Compound; Symmetry; System; Method; Remark; Result; experimental value
BaSb2; P21/m; +1.5% biaxial strain in the (001) plane; PET-OMat-S (machine-learned potential); -; "energy difference ΔE with respect to the unstrained lattice 2.053 meV/atom; average in-plane normal stress (+ tensile, − compressive) 0.592 GPa"; -
Ge3Sb4; Fd-3m; -; GGA-PBEsol; doubtful: it includes the strain energy of another functional's geometry; enthalpy of formation 0.31 eV/atom; -
Ba2CaSn3O9; P4/mmm; -; rigid-ion Morse (force field); -; V/N 13.7 Å3/atom; -
Ti3HfCN3; R3m; -; GFN1-xTB (tight binding); -; bulk modulus B 214 GPa; -
HfZrCrN3; P3m1; -; GGA-PBEsol; -; enthalpy of formation -1.49 eV/atom; -
KLiTa2O6; R3; +2.4% biaxial strain in the (0001) plane; HSE06@PBE; -; calculated bandgap energy 4.47 eV; -
W2MoO9; Cmmm; +1.5% uniaxial strain along [001]; HSE06@PBE; -; calculated minimum direct band gap 2.630 eV; -
TaNb3C4; P-6m2; +2.4% biaxial strain in the (0001) plane; optB86b-vdW; -; calculated bandgap energy 0.00 eV; -
L12 Cu3Ag; Pm-3m; +2% biaxial strain in the (001) plane, other dimensions held; GGA-PBEsol; -; "electronic density of states near the Fermi level (within about 0.2 eV) 0.285 states/eV per atom; energy difference ΔE with respect to the unstrained lattice 9.072 meV/atom; average in-plane normal stress (+ tensile, − compressive) 5.641 GPa"; -
rutile GeO2; P42/mnm; -1.2% biaxial strain in the (001) plane; PET-OMAD-S (machine-learned potential); -; "energy difference ΔE with respect to the unstrained lattice 3.207 meV/atom; average in-plane normal stress (+ tensile, − compressive) -4.680 GPa"; -
AgNO2; Imm2; +1.2% uniaxial strain along [100]; rVV10; without LO-TO splitting; highest phonon wavenumber at q = 0 (without LO–TO splitting) 1232 cm-1; -
WMoS2Se2; P-6m2; +3% biaxial strain in the (0001) plane; GFN1-xTB (tight binding); doubtful: it relaxed to a cell whose proportions differ from the given one's by over 8%; softest optical mode frequency at q = 0 (negative if unstable) 20.61 cm-1; -
LiH; P63/mmc; -; vdW-DF; without LO-TO splitting; highest phonon wavenumber at q = 0 (without LO–TO splitting) 1004 cm-1; LiH (Fm-3m): highest zone-centre phonon = 590.4 cm⁻¹ (zone-centre TO phonon)
HfGeTiSiO8; I-4m2; at 10 GPa; PBE0; -; calculated bandgap energy 3.97 eV; -
Ga3AlP4; Amm2; -0.75% biaxial strain in the (001) plane; PBE0@PBE; -; calculated minimum direct band gap 2.942 eV; -
BaSrZr2S6; P-6m2; -; GGA-PBE; -; "cell parameter a 6.850 Å; length of lattice vector c 6.241 Å; mass density 3.927 g/cm^3; mean nearest-neighbour distance 2.734 Å; minimum first-shell coordination distance d_min of Ba 3.426 Å; maximum distance from Ba to its first-shell neighbors 3.667 Å"; -
wurtzite GaP; P63mc; -0.8% uniaxial strain along [0001]; GGA-PBEsol; doubtful; relative permittivity ε_r (electronic contribution, averaged over directions) 10.34; unstrained GaP (F-43m): electronic permittivity = 9.1 (optical dielectric constant)
Li6NBr3; Fm-3m; at 8 GPa; GGA-PBEsol; -; softest optical mode frequency at q = 0 (negative if unstable) -206.2 cm-1; -
LiGaTe2; R3m; on the lattice of LiInTe2; GGA-PBE; -; "mean nearest-neighbour distance 2.678 Å; mean bond length between the Ga site and its 4 nearest neighbours 2.798 Å"; -
TiTaCo6; P4/mmm; -; SCAN; -; V/N 11.3 Å3/atom; -
NbAg; P4/nmm; +0.5% biaxial strain in the (001) plane; GGA-PBEsol; -; "electronic density of states near the Fermi level (within about 0.2 eV) 0.798 states/eV per atom; average electron speed at the Fermi level 3.915 10⁵ m/s; energy difference ΔE with respect to the unstrained lattice 0.715 meV/atom; average in-plane normal stress (+ tensile, − compressive) 1.211 GPa"; -
orthorhombic LiMgN; -; -4.5% biaxial strain in the (100) plane; GGA-PBEsol; -; "energy difference ΔE with respect to the unstrained lattice 33.13 meV/atom; average in-plane normal stress (+ tensile, − compressive) -11.93 GPa"; -
YScGaN3; I4mm; on the lattice of YScAlN3; LDA; -; harmonic average of the effective mass of holes over crystal directions 0.377 m0; -
BiI3; P-31m; -; PET-OMat-S+D3(BJ) (machine-learned potential); -; enthalpy of formation -0.78 eV/atom; BiI3 (R-3): formation enthalpy = -151 kJ/mol (298 K)